Crystal & Symmetry & expt. & Method & Result \\
\hline
A15 V₃Ir & - & volume 13.70 Å³/atom (diffraction) & r²SCAN+D4 & atomic volume 13 Å³ per atom \\
CeB4 & P4/mbm & a = 7.203, c = 4.101 Å (diffraction) & vdW-DF-cx & a 7.162 Å; cell length c 4.061 Å \\
HT-LiCoO₂ & - & shear modulus 80 GPa (pulse-echo ultrasound), Young's modulus 198 GPa (pulse-echo ultrasound), Poisson's ratio 0.24 (pulse-echo ultrasound) & vdW-DF-cx & isotropic modulus of rigidity 95.3 GPa; aggregate Young's modulus 238 GPa; effective isotropic Poisson ratio 0.247; elastic constant C11 364 GPa; elastic constant C12 106 GPa; elastic constant C13 72.3 GPa \\
Mn₁₅Si₂₆ & I4̄2d, No. 122 & - & PBEsol & magnetic moment per atom 0.0 Bohr magnetons per atom \\